DFT results

When Ti2AlC MAX phase (P63/mmc, No. 194) (at p = 5 GPa) is calculated with GGA-PBEsol, the calculated band-gap energy is 0.00 eV. As measured, Ti2AlC (MAX phase, P63/mmc) at ambient pressure has a band gap of 0 eV (a metal, no gap).
We ran HSE on rhombohedral Al4C3 (at p = 16 GPa) and found that its calculated band-gap energy is 2.18 eV. Measurements on Al4C3 (R-3m) at ambient pressure find a band gap of 3.0 eV (approximate value).
We ran GW (G0W0 from PBE) on zinc-blende SiC (ε_biax = -1.2% in the (001) plane) and found that its calculated band-gap energy is 2.10 eV. Experimentally, unstrained SiC (3C, F-43m) has a band gap of 2.36 eV (298 K).
When rhombohedral GaBAs2 (R3m, No. 160) (ε_biax = -1.5% in the (0001) plane) is calculated with PBE+D4 (remark: doubtful: the gap is so narrow that the bands may be crossed or inverted), the calculated band-gap energy is 0.14 eV.
We ran HSE06@PBE on tetragonal BaO2 (I4/mmm) (at 2.5 GPa) and found that its calculated band-gap energy is 3.88 eV.
When KRhO2 (R-3m) is calculated with GGA-PBEsol, the calculated band-gap energy is 1.29 eV.
When InAlP2 (P3m1) (-1.5% biaxial strain in the (0001) plane) is calculated with GW (G0W0 from PBE), the calculated band-gap energy is 2.01 eV. Measurements on In0.5Al0.5P (zincblende random alloy, F-43m) find a smallest direct gap of 2.6 eV (film, low-temperature optical absorption).
When trigonal Ru2Pt (P-3m1, No. 164) is calculated with GGA-PBEsol, the calculated band-gap energy is 0.00 eV.
When tetragonal ordered Cd0.5Zn0.5Se (P-4m2, No. 115) is calculated with PBE0@PBE, the calculated band-gap energy is 2.37 eV. As measured, Cd0.5Zn0.5Se (alloy, F-43m) has a band gap of 2.1 eV (experimental value quoted from Adachi's 2009 compilation).
We ran vdW-DF-cx on delafossite CuRhO2 and found that its calculated band-gap energy is 0.68 eV. Experiment gives it an optical gap of 1.9 eV (roughly, at an unstated temperature, by diffuse reflectance, on a powder).
When wulfenite (PbMoO4) is calculated with HSE06@PBE, the calculated band-gap energy is 3.81 eV.
We ran TASK on CuAu-ordered GaAlAs2 (P-4m2) and found that its calculated band-gap energy is 2.01 eV.